Task: estimate the PET-MAD-S 1.6 (machine-learned potential) result for Cs2SnF6 [Fm-3m].
Answer: volume 21.3 Å³ per atom

Q: What does GGA-PBEsol give for hexagonal LaCl<sub>3</sub> [P6<sub>3</sub>/m, No. 176] (at 4 GPa)?
A: The volume is 23.5 Å³ per atom.

As measured, SiO2 (P3121) at ambient pressure has a volume of 12.58 Å³/atom (diffraction).
Q: What does MACE-MPA-0 (machine-learned potential) give for hexagonal SiO<sub>2</sub> [P6<sub>3</sub>22, No. 182] (at 8 GPa)?
A: The volume is 13.9 Å³ per atom.

When AgAl (R-3m) is measured, the volume is 17.18 Å³/atom (diffraction).
Q: What does DFT-LDA give for cubic AgAl [Fd-3m, No. 227]?
A: The volume is 16.3 Å³ per atom.

When Ca2Ge (P63mc) is measured, the volume is 31.39 Å³/atom (diffraction).
Task: estimate the GGA-PBEsol result for hexagonal Ca<sub>2</sub>Ge [P6<sub>3</sub>/mmc, No. 194].
Answer: volume 25.6 Å³ per atom

Task: estimate the SevenNet-0 (machine-learned potential) result for tetragonal Sn<sub>2</sub>HfTiO<sub>6</sub> [I4mm, No. 107].
Answer: volume 14.1 Å³ per atom

Task: estimate the MACE-MPA-0 (machine-learned potential) result for orthorhombic SrSnS<sub>3</sub> [Pnma, No. 62].
Answer: volume 24.3 Å³ per atom

Experiment gives C (Fd-3m) a volume of 5.67 Å³/atom (293 K, diffraction).
Task: estimate the PBE+SOC result for cubic diamond (C).
Answer: volume 5.8 Å³ per atom

Q: What does SevenNet-0 (machine-learned potential) give for monoclinic Cr<sub>2</sub>VAs<sub>2</sub>I<sub>2</sub> [C2/m, No. 12] (-2% biaxial strain in the (001) plane)?
A: The volume is 22.5 Å³ per atom.

Q: What does rigid-ion Morse (force field) give for orthorhombic BaSrTiSnO<sub>6</sub> [Pmmm, No. 47] (at 2.5 GPa)?
A: The volume is 12.9 Å³ per atom.

Q: What does DFT-LDA give for trigonal Sc<sub>2</sub>InAlN<sub>4</sub> [P3m1, No. 156]?
A: The volume is 13.2 Å³ per atom.

Q: What does GGA-PBE give for trigonal GaAl<sub>2</sub>PAs<sub>2</sub> [P3m1, No. 156] (-0.75% uniaxial strain along [0001])?
A: The volume is 22.5 Å³ per atom.